compound & symmetry & case & functional & result & lab value \\
\hline
InAlN2 & R-3m & at 2.5 GPa & DFT-r2SCAN & lattice constant a 3.064 Å; lattice constant c 15.23 Å; density 6.827 g/cm³; mean distance to the nearest neighbour 2.133 Å; shortest distance from N to its first shell of neighbours 2.083 Å; longest distance from N to its first shell of neighbours 2.281 Å & - \\
YPdZn & Cmcm & - & DFT-r2SCAN & lattice constant a 4.331 Å; lattice constant b 9.835 Å; lattice constant c 5.467 Å; density 7.436 g/cm³; mean distance to the nearest neighbour 2.763 Å & - \\
1T-HfTe2 & P-3m1 & at 0.5 GPa & r2SCAN+D3(BJ) & lattice constant a 3.957 Å; lattice constant c 6.686 Å; density 7.943 g/cm³; mean distance to the nearest neighbour 2.876 Å; shortest distance from Hf to its first shell of neighbours 2.876 Å; longest distance from Hf to its first shell of neighbours 2.876 Å & HfTe2 (octahedral, P-3m1) at ambient pressure: a = 3.949, c = 6.651 Å (metal-rich sample) \\
alpha-V2O5 & Pmmn & - & r2SCAN+D3(BJ) & lattice constant a 3.535 Å; lattice constant b 11.54 Å; density 3.467 g/cm³; mean distance to the nearest neighbour 1.686 Å; mean distance from V to its 5 nearest neighbours 1.821 Å & a = 3.571, b = 11.544, c = 4.383 Å (diffraction, on the paper's own axes), density = 3.35 g/cm³ (298 K) \\
ordered Si0.5Sn0.5 & Cm, #8 & external pressure of 1.5 GPa & DFT-r2SCAN & lattice constant a 13.94 Å; lattice constant b 4.177 Å; lattice constant c 5.977 Å; density 4.637 g/cm³; mean distance to the nearest neighbour 2.475 Å; shortest distance from Sn to its first shell of neighbours 2.579 Å & - \\
Ni2Sr2Si5Ge & Amm2, #38 & external pressure of 2 GPa & DFT-r2SCAN & lattice constant a 5.882 Å; lattice constant b 5.892 Å; lattice constant c 9.804 Å; density 4.943 g/cm³; mean distance to the nearest neighbour 2.474 Å; shortest distance from Si to its first shell of neighbours 2.300 Å & - \\
Al3Ga2As3Sb2 & Imm2, #44 & biaxial ε_∥ = -1.5%, (001) plane & DFT-HSE06 & lattice constant a 4.092 Å; lattice constant b 4.095 Å; lattice constant c 29.76 Å; density 4.586 g/cm³; mean distance to the nearest neighbour 2.517 Å; shortest distance from As to its first shell of neighbours 2.473 Å & - \\
ordered Ag2Te0.5Se2.5 & I4/m, #87 & - & DFT-PBEsol & lattice constant a 8.712 Å; lattice constant c 5.500 Å; density 7.589 g/cm³; mean distance to the nearest neighbour 2.714 Å & - \\
ZrCs2Br5I & I4mm, #107 & - & DFT-r2SCAN & lattice constant a 7.905 Å; lattice constant c 11.15 Å; density 4.213 g/cm³; mean distance to the nearest neighbour 2.953 Å; shortest distance from I to its first shell of neighbours 2.895 Å; longest distance from I to its first shell of neighbours 2.895 Å & - \\
CuNiSr2Sb2 & P-6m2, #187 & biaxial ε_∥ = -2.4%, (0001) plane & DFT-r2SCAN & lattice constant a 4.300 Å; lattice constant c 9.342 Å; density 6.005 g/cm³; mean distance to the nearest neighbour 2.783 Å; shortest distance from Cu to its first shell of neighbours 2.483 Å; longest distance from Cu to its first shell of neighbours 2.483 Å & - \\
CuGeF6 & P-1, #2 & biaxial ε_∥ = -1%, (001) plane & DFT-HSE06 & lattice constant a 4.945 Å; lattice constant b 5.106 Å; lattice constant c 5.216 Å; density 4.195 g/cm³; mean distance to the nearest neighbour 1.813 Å; shortest distance from Cu to its first shell of neighbours 1.936 Å & - \\
SrNaP & R-3m, #166 & - & DFT-r2SCAN & lattice constant a 4.901 Å; lattice constant c 25.87 Å; density 2.621 g/cm³; mean distance to the nearest neighbour 2.959 Å & - \\
Ru2SrO6 & P-31m, #162 & biaxial ε_∥ = -1.5%, (0001) plane & DFT-r2SCAN & lattice constant a 5.179 Å; lattice constant c 5.225 Å; density 5.278 g/cm³; mean distance to the nearest neighbour 1.989 Å; shortest distance from O to its first shell of neighbours 1.922 Å; longest distance from O to its first shell of neighbours 1.922 Å & unstrained Ru2SrO6 (P-31m): a = 5.204, c = 5.234 Å (295 K, X-ray powder diffraction) \\
ordered W0.5Mo0.5S2 & P-6m2, #187 & - & r2SCAN+D3(BJ) & lattice constant a 3.169 Å; lattice constant c 12.36 Å; density 6.305 g/cm³; mean distance to the nearest neighbour 2.403 Å; shortest distance from S to its first shell of neighbours 2.400 Å; longest distance from S to its first shell of neighbours 2.405 Å & - \\
AlSc2F9 & P-3m1, #164 & biaxial ε_∥ = -0.8%, (0001) plane & DFT-r2SCAN & lattice constant a 5.441 Å; lattice constant c 6.818 Å; density 2.735 g/cm³; mean distance to the nearest neighbour 1.885 Å; shortest distance from F to its first shell of neighbours 1.804 Å; longest distance from F to its first shell of neighbours 2.016 Å & - \\
GaInSb2O8 & P-1, #2 & - & DFT-r2SCAN & lattice constant a 4.709 Å; lattice constant b 5.622 Å; lattice constant c 5.649 Å; density 6.678 g/cm³; mean distance to the nearest neighbour 1.985 Å & - \\
Al3GaP2Sb2 & P-4m2, #115 & uniaxial strain ∥ [001]: -1% & DFT-r2SCAN & lattice constant a 4.133 Å; lattice constant c 11.44 Å; density 3.876 g/cm³; mean distance to the nearest neighbour 2.490 Å; shortest distance from P to its first shell of neighbours 2.421 Å; longest distance from P to its first shell of neighbours 2.429 Å & - \\
PtZnMgO4 & Imma, #74 & - & DFT-r2SCAN & lattice constant a 5.913 Å; lattice constant b 6.126 Å; lattice constant c 8.487 Å; density 7.536 g/cm³; mean distance to the nearest neighbour 1.986 Å; mean distance from Zn to its 4 nearest neighbours 1.992 Å & - \\
ordered InP0.5Sb0.5 & R3m, #160 & external pressure of 6 GPa & DFT-r2SCAN & lattice constant a 4.263 Å; lattice constant c 21.07 Å; density 5.742 g/cm³; mean distance to the nearest neighbour 2.558 Å; shortest distance from Sb to its first shell of neighbours 2.691 Å; longest distance from Sb to its first shell of neighbours 2.742 Å & - \\
SrAuCuSi2 & F222 & - & DFT-PBEsol & lattice constant a 5.992 Å; lattice constant b 6.008 Å; lattice constant c 10.07 Å; density 7.410 g/cm³; mean distance to the nearest neighbour 2.604 Å; mean distance from Au to its 4 nearest neighbours 2.497 Å & - \\
Ga2GeS & I-42d, #122 & - & DFT-r2SCAN & lattice constant a 5.582 Å; lattice constant c 11.33 Å; density 4.593 g/cm³; mean distance to the nearest neighbour 2.420 Å & - \\
Ba3GeO & Imma, #74 & - & DFT-r2SCAN & lattice constant a 7.578 Å; lattice constant b 10.80 Å; lattice constant c 7.579 Å; density 5.362 g/cm³; mean distance to the nearest neighbour 2.838 Å & - \\
MoCl6 & P-31m, #162 & external pressure of 1 GPa & HSE06+D3 & lattice constant a 6.004 Å; lattice constant c 5.514 Å; density 2.978 g/cm³; mean distance to the nearest neighbour 2.273 Å; shortest distance from Mo to its first shell of neighbours 2.273 Å; longest distance from Mo to its first shell of neighbours 2.273 Å & - \\
Al3PSb2 & I-4m2 & -0.5% biaxial strain in the (110) plane & DFT-r2SCAN & lattice constant a 4.202 Å; lattice constant c 17.73 Å; density 3.771 g/cm³; mean distance to the nearest neighbour 2.541 Å; shortest distance from Al to its first shell of neighbours 2.448 Å; longest distance from Al to its first shell of neighbours 2.634 Å & - \\
SnHfO4 & Cmmm, #65 & biaxial ε_∥ = -4.5%, (001) plane & DFT-r2SCAN & lattice constant a 6.464 Å; lattice constant b 6.512 Å; lattice constant c 3.309 Å; density 8.612 g/cm³; mean distance to the nearest neighbour 1.997 Å; shortest distance from Sn to its first shell of neighbours 1.987 Å & - \\
B2 FeCo & - & biaxial ε_∥ = -1%, (111) plane & DFT-r2SCAN & lattice constant a 2.824 Å; density 8.466 g/cm³; mean distance to the nearest neighbour 2.437 Å; shortest distance from Fe to its first shell of neighbours 2.437 Å; longest distance from Fe to its first shell of neighbours 2.470 Å; strain normal to the (111) plane 0.502 % & unstrained FeCo (wairauite, Pm-3m): density = 8.23 g/cm³ (calculated from X-ray cell); unstrained FeCo (B2, Pm-3m): a = 2.85 Å (298 K) \\
cubic perovskite BaMoO3 & Pm-3m & - & DFT-r2SCAN & lattice constant a 4.038 Å; density 7.092 g/cm³; mean distance to the nearest neighbour 2.186 Å; mean distance from Ba to its 12 nearest neighbours 2.856 Å & a = 4.04 Å (cubic perovskite), density = 7.079 g/cm³ (perovskite type, X-ray cell volume) \\
Al3P2As & P3m1, #156 & biaxial ε_∥ = +2.25%, (0001) plane & DFT-r2SCAN & lattice constant a 4.005 Å; lattice constant c 9.494 Å; density 2.743 g/cm³; mean distance to the nearest neighbour 2.395 Å; shortest distance from Al to its first shell of neighbours 2.372 Å; longest distance from Al to its first shell of neighbours 2.457 Å & - \\
Zn2WSc3 & P4/mmm, #123 & - & DFT-r2SCAN & lattice constant a 3.238 Å; lattice constant c 10.60 Å; density 6.716 g/cm³; mean distance to the nearest neighbour 2.882 Å; mean distance from Sc to its 8 nearest neighbours 2.892 Å & - \\
MoCr3Nb2 & R-3m, #166 & - & DFT-r2SCAN & lattice constant a 4.960 Å; lattice constant c 12.35 Å; density 8.284 g/cm³; mean distance to the nearest neighbour 2.627 Å; shortest distance from Nb to its first shell of neighbours 2.907 Å; longest distance from Nb to its first shell of neighbours 3.063 Å & - \\
GaIn2P3 & P3m1, #156 & - & DFT-r2SCAN & lattice constant a 4.068 Å; lattice constant c 10.00 Å; density 4.546 g/cm³; mean distance to the nearest neighbour 2.455 Å; shortest distance from Ga to its first shell of neighbours 2.356 Å; longest distance from Ga to its first shell of neighbours 2.455 Å & - \\
trigonal BaSi2 & P-3m1 & - & DFT-r2SCAN & lattice constant a 4.057 Å; lattice constant c 5.379 Å; density 4.191 g/cm³; mean distance to the nearest neighbour 2.733 Å & a = 4.047, c = 5.33 Å (high-pressure form, EuGe2 type, X-ray diffraction), density = 4.26 g/cm³ (high-pressure form, EuGe2 type) \\